Calculated properties

In experiments on MnAl2O4 (Fd-3m), the shear modulus is 88.7 GPa (single crystal, Brillouin scattering), the C11 is 271.3 GPa (single crystal, Brillouin scattering) and the C12 is 164.8 GPa (single crystal, Brillouin scattering). When MnAl2O4 spinel (Fd-3m) is calculated with MS2, the shear modulus of a randomly oriented polycrystal is 78.0 GPa, the E_iso is 207 GPa, the Poisson's ratio (polycrystalline average) is 0.325, the elastic tensor component C11 is 273 GPa, the elastic tensor component C12 is 159 GPa and the elastic tensor component C13 is 159 GPa.
When Ba3Gd2P4S16 (Pbcn) is calculated with DFT-PBEsol (remark: in its own antiferromagnetic order), the net magnetic moment μ is 0.0 μB/atom.
In experiments on Al2O3 (R-3c), the Debye temperature is 1010 K (sapphire). We ran DFT-HSE06 on α-alumina (R-3c) and found that its θ_D is 1037 K.
When CsInCl3 (I4/m) is calculated with DFT-HSE06, the E_f is -1.6 eV/atom.
Experiment gives CoSb2O6 (P42/mnm) a volume of 11.14 Å³/atom (diffraction). When trirutile cobalt antimonate is calculated with r2SCAN+D4, the mean atomic volume is 11 Å³ per atom.
Experiment gives CdSnAs2 (I-42d) a Debye temperature of 228 K (chalcopyrite, ceramic, calorimetric, heat capacity). We ran PBE0 on chalcopyrite cadmium tin arsenide and found that its θ_D is 243 K.
When La4Cu6MnS10 (P-1) is measured, the volume is 19.36 Å³/atom (diffraction). We ran vdW-DF-cx on La4Cu6MnS10 (P-1) and found that its mean atomic volume is 19 Å³ per atom.
As measured, Ag5SbS4 (Cmc21) has a volume of 20.87 Å³/atom (diffraction). We ran DFT-r2SCAN on Ag5SbS4 (Cmc21) and found that its mean atomic volume is 21 Å³ per atom.
When chalcopyrite silver aluminum selenide is calculated with DFT-r2SCAN, the E_f is -0.7 eV/atom.
When MnGeP2 (I-42d) is calculated with B3LYP, the unit cell dimension a is 5.688 Å and the unit-cell edge length c is 10.821 Å.
As measured, GdPd3 (Pm-3m) has a formation enthalpy of -319 kJ/mol (powder, direct synthesis calorimetry). When GdPd3 (Pm-3m) is calculated with HSEsol, the E_f is -1.0 eV/atom.
When Li2B4O7 (I41cd) is calculated with r2SCANh, Reuss's bound, as under hydrostatic pressure, the B_0 is 38 GPa.